DFT results

Q: What does r2SCAN+rVV10 give for CdZnPb2As4 (I-4, No. 82)?
A: The incompressibility is 55 GPa.

Task: estimate the r2SCAN meta-GGA result for β-potassium sulphate.
Answer: mean atomic volume 15.3 Å^3/atom
As measured, K2SO4 (Pnma) has a volume of 15.22 Å³/atom (100 K, diffraction).

Task: estimate the r2SCAN+rVV10 result for the (101) face of Hg7PtIn32Se24 (P1, No. 1) (remark: perhaps lowered by a distortion).
Answer: specific surface energy 0.44 J/m2

Task: estimate the r2SCAN meta-GGA result for the (0001) face of In3GeO6 (R-3, No. 148) (different surface termination) (remark: may be polar).
Answer: specific surface energy 0.65 J/m2

Q: What does r2SCANh give for Zn12ZrSi5O24 (P1, No. 1)?
A: The ΔHf is -2.30 eV/atom.

Q: What does an optimally tuned hybrid with spin-orbit coupling give for Mg2Cd2Te3Se (C2, No. 5)?
A: The calculated band gap is 2.78 eV.

Q: What does r2SCAN+rVV10 give for CsAu4Bi12 (Im-3, No. 204)?
A: The density ρ is 10.81 g/cm3, the decomposition energy ΔEd (compound minus competing phases) is 6 meV/atom, the cohesive energy per atom is 2.81 eV/atom and the density of states at the Fermi energy is 0.39 per eV per atom.

Task: estimate the r2SCAN meta-GGA result for Mn4FeGe (P-6m2, No. 187).
Answer: largest site-resolved magnetic moment 3.67 μ_B, saturation magnetization 1.31 T, abs(P(EF)) 45 % and energy change from FM to the most stable non-FM ordering -118 meV per magnetic atom

Task: estimate the r2SCAN meta-GGA result for Ga2SnO4 (Ama2) (remark: with most of the surface rearranged).
Answer: equilibrium crystal shape (ECS) flatness 1, fractional area of the dominant set of symmetry-equivalent faces on the Wulff polyhedron 31 % and weighted surface energy of the Wulff shape 0.89 J/m2

Q: What does r2SCAN meta-GGA give for the (001) face of CaZn2Ga (Pnma, No. 62)?
A: The adsorption energy of intact N2 (r²SCAN) is -0.28 eV.

Task: estimate the r2SCAN meta-GGA result for the (121) face of Au2GaBO4 (I-4, No. 82) (remark: perhaps lowered by a distortion).
Answer: specific surface energy 0.18 J/m2

Q: What does DFT (PBEsol) give for Y3Au2 (P4/mbm)?
A: The density ρ is 9.00 g/cm3, the decomposition energy ΔEd (compound minus competing phases) is 35 meV/atom and the density of states at the Fermi energy is 1.21 per eV per atom.